First-principles data

Compound  Symmetry  System  Theory  Result  measured
LiHg2AlSe4  I-4  -  DD-RSH-CAM  calculated energy gap 2.17 eV  -
tetragonal Ge₃Si₂C  I4̄m2, No. 119  -  PET-OMAD-S (machine-learned potential)  heat of formation 0.35 eV atom⁻¹  -
zinc-blende ZnO  -  ε_[001] = +4.5%, uniaxial  PET-OMat-S (machine-learned potential)  average volume per atom 12.5 Å3/atom  unstrained ZnO (P63mc): volume = 11.90 Å³/atom (298 K, diffraction)
monoclinic RbAsS₂  Cc, No. 9  -  SevenNet-0 (machine-learned potential)  bulk modulus B_0 10 GPa  -
tetragonal IrPtSn₄  P4/mmm, No. 123  -  PET-OMat-S (machine-learned potential)  bulk modulus B_0 95 GPa  -
tetragonal Mg₂ZnN₂  I4/mmm, No. 139  -  PBEsol  calculated energy gap 0.37 eV  -
tetragonal Sc₆AgAuIn₄  I4/mmm, No. 139  -  SG4  heat of formation -0.52 eV atom⁻¹  -
trigonal In₂Al₂AsP₃  P3m1, No. 156  -  vdW-DF3-opt1  heat of formation -0.38 eV atom⁻¹  -